Calculated properties

KSrBi (P63/mmc) by r2SCAN => ΔH_f -0.88 eV per atom
Br2 O6 Sr1 (#43) by r2SCAN+rVV10 => ΔH_f -0.78 eV per atom
Ba1 O1 Sn1 Te1 (#129) by r2SCAN => ΔH_f -1.56 eV per atom
As2 Ba3 O2 Zn2 (#166) by r2SCAN => ΔH_f -1.64 eV per atom
ordered CaMg₁.₅Cd₀.₅ (#194) by r2SCAN => ΔH_f -0.22 eV per atom
Ba1 K1 O4 V1 (#62) by r2SCAN => ΔH_f -2.88 eV per atom
Li2 Pd1 Pt1 (#164) by r2SCAN => ΔH_f -0.53 eV per atom
AlTi4N3 (P63/mmc) by PBEsol => ΔH_f -1.63 eV per atom
Br1 In1 Sb2 Se4 (#156) by r2SCAN+rVV10 => ΔH_f -0.48 eV per atom
Cr2 Cs1 Ga1 O8 (#12) by r2SCAN => ΔH_f -1.98 eV per atom
Ta3Te2 (P4/nmm) by r2SCAN+rVV10 => ΔH_f -0.21 eV per atom
I2 O5 (#14) by r2SCAN+rVV10 => ΔH_f -0.29 eV per atom [experiment: formation enthalpy = -158.1 kJ/mol]
Li2TeO4 (P4122) by r2SCAN => ΔH_f -1.68 eV per atom
CsRuIrAs2 (P42/mmc) by r2SCAN => ΔH_f -0.58 eV per atom
Cd(OH)Cl (P3m1) by r2SCAN+D4 => ΔH_f -1.32 eV per atom [experiment: Cd(OH)Cl (P63mc): formation enthalpy = -498 kJ/mol (powder, 298 K, observed value from the National Bureau of Standards thermochemical tables)]
As1 Ga3 S3 (#31) by r2SCAN => ΔH_f -0.65 eV per atom
Ga2 Ru1 U1 (#63) by r2SCAN => ΔH_f -0.47 eV per atom
Fe1 Mo1 V1 (#107) by r2SCAN => ΔH_f 0.07 eV per atom
N1 Nb1 O2 Sr1 (#108) by r2SCAN+rVV10 => ΔH_f -2.60 eV per atom
Be1 O2 Sr1 (#167) by r2SCAN => ΔH_f -2.97 eV per atom
Al1 O1 Sc2 (#194) by r2SCAN => ΔH_f -1.77 eV per atom
Bi1 Sn2 Sr1 (#123) by PBE => ΔH_f -0.40 eV per atom
Al1 I1 Te1 (#186) by r2SCAN+rVV10 => ΔH_f -0.64 eV per atom
P4 Ru1 Tc2 (#12) by r2SCAN => ΔH_f -0.64 eV per atom